DFT results

Mg3ZnO4 in #123 was studied in LDA, where its ⟨ε∞⟩ equals 3.708.
B1 AlN was studied in PBE+D3, where its ⟨ε∞⟩ equals 5.167. Experimentally, AlN (P63mc) has an electronic permittivity of 4.6.
Y2Ti2O5S2 in #139 (at 4 GPa) was studied in PBEsol (remark: doubtful), where its ⟨ε∞⟩ equals 6.928 and its static refractive index n(0) averaged over directions equals 2.632.
HfSiC2 in P3m1 was studied in PBEsol (remark: doubtful), where its ⟨ε∞⟩ equals 14.25 and its static refractive index n(0) averaged over directions equals 3.775.
GaAlN2 in #156 was studied in PBEsol, where its ⟨ε∞⟩ equals 5.234, its static refractive index n(0) averaged over directions equals 2.288 and its refractive index difference ne − no equals 0.039. As measured, Al0.5Ga0.5N (alloy, P63mc) has an electronic permittivity of 4.4 (film, in the basal plane, infrared ellipsometry).
Within PBE, nitratine (NaNO3) in R-3c (at 6 GPa) is found to have a ⟨ε∞⟩ of 2.391, a static refractive index n(0) averaged over directions of 1.546 and a refractive index difference ne − no of -0.246. When NaNO3 (R-3c) at ambient pressure is measured, the size of the birefringence is 0.25 (at 589 nm). When NaNO3 (nitratine, R-3c) at ambient pressure is measured, the refractive index is 1.5 (at 589 nm, mean refractive index).
Within PBE, B2 CsCl (biaxially strained by +1.5% in the (001) plane) is found to have a ⟨ε∞⟩ of 2.703, a static refractive index n(0) averaged over directions of 1.644 and a refractive index difference ne − no of -0.003. Experimentally, unstrained CsCl (Pm-3m) has an electronic permittivity of 2.63 (290 K). Experimentally, unstrained CsCl (cubic, Pm-3m) has a refractive index of 1.62 (single crystal, at 2000 nm, 298 K).
Within PBE, GeSi3C4 in P3m1 is found to have a ⟨ε∞⟩ of 7.263.
Within PBEsol+D3(BJ), fluorite-type SrCl2 in #225 is found to have a ⟨ε∞⟩ of 2.967, a static refractive index n(0) averaged over directions of 1.722 and a refractive index difference ne − no of 0.000. In experiments on it, the electronic permittivity is 2.72 (fluorite, low temperature) and the refractive index is 1.65 (at 589 nm).
BeF2 in #225 was studied in PBEsol, where its ⟨ε∞⟩ equals 2.565, its static refractive index n(0) averaged over directions equals 1.602 and its refractive index difference ne − no equals 0.000. When BeF2 (amorphous) is measured, the refractive index is 1.275 (at 589 nm).
BP in #216 (in the unit cell of BAs) was studied in PBEsol, where its ⟨ε∞⟩ equals 9.519, its static refractive index n(0) averaged over directions equals 3.085 and its refractive index difference ne − no equals 0.000. Measurements on unstrained BP (F-43m) find a refractive index of 3 (at 632.8 nm, 298 K, Brewster angle). Measurements on unstrained BP (zincblende, F-43m) find an electronic permittivity of 8.6.
GaP in #166 was studied in PBE (remark: doubtful), where its ⟨ε∞⟩ equals 12.63 and its static refractive index n(0) averaged over directions equals 3.553. As measured, GaP (F-43m) has a refractive index of 3.31. As measured, GaP (zincblende, F-43m) has an electronic permittivity of 9 (298 K).
MgHgZnS3 in #156 (biaxially strained by -2.4% in the (0001) plane) was studied in PBEsol (remark: doubtful), where its ⟨ε∞⟩ equals 6.609 and its static refractive index n(0) averaged over directions equals 2.571.
hawleyite (CdS) (biaxially strained by -0.75% in the (111) plane) was studied in PBE (remark: doubtful), where its ⟨ε∞⟩ equals 6.227 and its static refractive index n(0) averaged over directions equals 2.495. In experiments on unstrained CdS (hawleyite, F-43m), the refractive index is 2.5 (at 589 nm). In experiments on unstrained CdS (zincblende, F-43m), the electronic permittivity is 5.27.
Within PBE, defect chalcopyrite CdGa2Te4 in I-4 (remark: doubtful) is found to have a ⟨ε∞⟩ of 10.01 and a static refractive index n(0) averaged over directions of 3.163. Experimentally, it has a refractive index of 3 (spectroscopic ellipsometry).
Within PBE, cubic perovskite KMgF3 is found to have a ⟨ε∞⟩ of 2.071, a static refractive index n(0) averaged over directions of 1.439 and a refractive index difference ne − no of 0.000. In experiments on it, the electronic permittivity is 1.85 (single crystal, infrared reflectivity at room temperature) and the refractive index is 1.404 (at 632.8 nm).
Cs3BrI2 in #139 (biaxially strained by -0.75% in the (001) plane) was studied in PBE, where its ⟨ε∞⟩ equals 2.790.
Within PBE+D3(BJ), SrPbAsBr in #25 (remark: doubtful) is found to have a ⟨ε∞⟩ of 6.045 and a static refractive index n(0) averaged over directions of 2.459.
Sc2InAlN4 in #47 (at 20 GPa) was studied in PBEsol (remark: doubtful), where its ⟨ε∞⟩ equals 10.61 and its static refractive index n(0) averaged over directions equals 3.258.
Within PBE, Ga2AlP2As in #156 (remark: doubtful) is found to have a ⟨ε∞⟩ of 10.46.
Within LDA, 3C-SiC in #216 (biaxially strained by +1% in the (111) plane) is found to have a ⟨ε∞⟩ of 7.024, a static refractive index n(0) averaged over directions of 2.650 and a refractive index difference ne − no of -0.019. As measured, unstrained SiC (3C, F-43m) has an electronic permittivity of 6.5. As measured, unstrained SiC (phase not stated) has a size of the birefringence of 0.043 (visible). As measured, unstrained SiC (β, F-43m) has a refractive index of 2.647 (at 589 nm).
LiCoOSe in R3m was studied in PBEsol (remark: doubtful), where its ⟨ε∞⟩ equals 12.74 and its static refractive index n(0) averaged over directions equals 3.569.
Within PBEsol, CuAu-ordered GaInP2 (remark: doubtful) is found to have a ⟨ε∞⟩ of 11.32.
Within r2SCAN+D3(BJ), In2NbSbO8 in #8 is found to have a ⟨ε∞⟩ of 3.995 and a static refractive index n(0) averaged over directions of 1.999.